DFT results

monoclinic ordered Ge0.5Si0.5SSe [C2]
functional: HSE06@PBE
calculated electronic band gap: 2.51 eV

tetragonal YSiGeNbS8 [I-4m2], -2% biaxial strain in the (001) plane
functional: LDA
calculated electronic band gap: 0.70 eV

trigonal Al3B5N8 [P3m1]
functional: PBE+D2
calculated electronic band gap: 0.00 eV

YI3, sheet, on the lattice of SbI3
functional: LDA
calculated electronic band gap: 2.53 eV

Y2O3 [R-3c], at 2 GPa
functional: HSE06@PBE
calculated electronic band gap: 6.16 eV
observed: Y2O3 (Ia-3) at ambient pressure: band gap 5.6 eV (approximate)

tetragonal SnCdSe2 [P4mm]
functional: GGA-PBE
calculated electronic band gap: 0.00 eV

hexagonal boron nitride [P-6m2]
functional: HSE
calculated electronic band gap: 5.63 eV
observed: optical gap 6.04 eV (deep-UV cryogenic micro-photoluminescence of the exciton)

stannous sulfide, 2D slab, -1.5% biaxial strain in its plane
functional: r²SCAN
remark: doubtful: it relaxed to a cell whose proportions differ from the given one's by over 8%
calculated electronic band gap: 1.84 eV

hexagonal Nb2Ba4O9 [P63/m], +1.6% biaxial strain in the (0001) plane
functional: LDA
calculated electronic band gap: 3.55 eV

W4Se5Te3 [P3m1], -2.4% biaxial strain in the (0001) plane
functional: PBE0@PBE
calculated electronic band gap: 1.69 eV

WZ aluminium arsenide
functional: GGA-PBEsol
calculated electronic band gap: 1.64 eV
observed: AlAs (F-43m): band gap 2.16 eV (approximate)

cubic SiC7 [P-43m], +1% biaxial strain in the (001) plane
functional: GW (G0W0@PBE)
calculated electronic band gap: 3.53 eV

SnGeTe2 [Pmn21], -0.75% biaxial strain in the (010) plane
functional: GGA-PBE
remark: doubtful: the gap is so narrow that the bands may be crossed or inverted
calculated electronic band gap: 0.12 eV

tetragonal GaInO3 [I4/mcm], at 9 GPa
functional: PBE0@PBE
remark: doubtful: the pseudopotential, basis or grid may have caused an error
calculated electronic band gap: 2.51 eV
observed: GaInO3 (β-Ga2O3 type, C2/m) at ambient pressure: band gap 3.3 eV (approximate)

rhombohedral AuPd [R-3m]
functional: TPSS
calculated electronic band gap: 0.00 eV

TlSe-type thallium indium telluride
functional: HSE06@PBE
calculated electronic band gap: 1.04 eV
observed: band gap 0.86 eV (indirect)